First-principles data

Q: What does PBE+D3(BJ) give for fluorite CdF2 (remark: without LO-TO splitting)?
A: The highest optical phonon frequency at Γ is 296 cm-1.
Experimentally, it has a highest zone-centre phonon of 315 cm⁻¹ (300 K, Raman scattering).

Q: What does PBEsol give for Zr2CN [P4/mmm] ((100)-plane biaxial strain: -1.5%)?
A: The electronic DOS in a window of about ±0.2 eV centered on the Fermi energy is 0.246 states/eV per atom, the avg. Fermi velocity v_F is 8.088 10⁵ m/s, the strain-induced change in total energy is 9.743 meV atom⁻¹ and the half-trace of the in-plane stress tensor (compression negative) is -8.578 GPa.

Q: What does PBE give for W7Nb [P-4m2] (+1.6% uniaxial strain along [100])?
A: The theoretical E_gap is 0.00 eV.

Task: estimate the MACE-MPA-0 (machine-learned potential) result for Hf3ZrC3As [Pmmm].
Answer: average volume per atom 14.4 Å^3/atom